## TiZr2HfN2 (space group No. 38)
PET-OMat-S (machine-learned potential) results
volume per atom: 15.1 Å³/atom

## WNi2Si3 (space group Pmc21), +0.75% biaxial strain in the (100) plane
r²SCAN results
volume per atom: 12.9 Å³/atom

## NbNO2F6 (space group No. 12)
PET-OMAD-S+D3(BJ) (machine-learned potential) results
volume per atom: 14.8 Å³/atom

## C14 TaCo2 (space group P63/mmc), +1.2% biaxial strain in the (10-10) plane
PET-OMat-S (machine-learned potential) results
volume per atom: 12.8 Å³/atom
measured: unstrained TaCo2 (Fd-3m): volume = 12.59 Å³/atom (diffraction)

## ordered Mg0.5Cd0.5Se (space group No. 164)
GGA-PBEsol results
volume per atom: 21.5 Å³/atom

## Pt2Hf2S6TeSe (space group No. 1)
r²SCAN+D3(BJ) results
volume per atom: 21.7 Å³/atom

## CrCdO6I (space group P-31m)
PET-OMat-S (machine-learned potential) results
volume per atom: 13.2 Å³/atom

## ScHfAl4 (space group F-43m)
AM05 results
volume per atom: 17.3 Å³/atom

## C2H6N10O2 (space group P-1), +1% biaxial strain in the (001) plane
r²SCAN+D3(BJ) results
volume per atom: 8.8 Å³/atom
measured: unstrained C2H6N10O2 (P-1): volume = 8.73 Å³/atom (153 K, diffraction)

## YMnNiP2 (space group I-4m2)
GGA-PBEsol results
volume per atom: 13.7 Å³/atom

## MgPb5Se3Te3 (space group No. 156)
r²SCAN results
volume per atom: 30.6 Å³/atom

## InAgAu2Co (space group No. 156)
MACE-MPA-0 (machine-learned potential) results
volume per atom: 19.2 Å³/atom

## PbSi5Ge6 (space group No. 21)
GGA-PBEsol results
volume per atom: 22.8 Å³/atom

## FeNb8 (space group No. 69), P = 2 GPa
GGA-PBEsol results
volume per atom: 16.5 Å³/atom

## corundum-type vanadium trioxide
GGA-PBEsol results
remark: doubtful
volume per atom: 9.4 Å³/atom
measured: volume = 9.88 Å³/atom (diffraction)

## phosphorus (space group No. 166), +2.4% [0001] uniaxial strain
rVV10 results
volume per atom: 25.9 Å³/atom
measured: unstrained P (Cmce): volume = 19.03 Å³/atom (293 K, diffraction)